hexagonal WC (tungsten carbide) (P6₃mc) by DFT-LDA -> lattice parameter along the a axis 3.525 Å, lattice parameter c 8.588 Å, ρ_calc 14.08 g/cm^3, mean nearest-neighbor separation 2.038 Å, smallest first-neighbour distance of carbon 2.035 Å, maximum first-shell bond length around carbon 2.170 Å [experiment: WC (P-6m2): density = 15.7 g/cm³ (pore-free)]
trigonal AuInBr₄ (P3m1) by DFT-LDA -> V/N 25.9 Å3/atom
zinc blende cadmium oxide by DFT (PBE) -> V/N 17.2 Å3/atom [experiment: CdO (Fm-3m): volume = 12.94 Å³/atom (diffraction)]
beta-cobalt by DFT (PBEsol) -> V/N 10.4 Å3/atom [experiment: volume = 11.13 Å³/atom (291 K, diffraction)]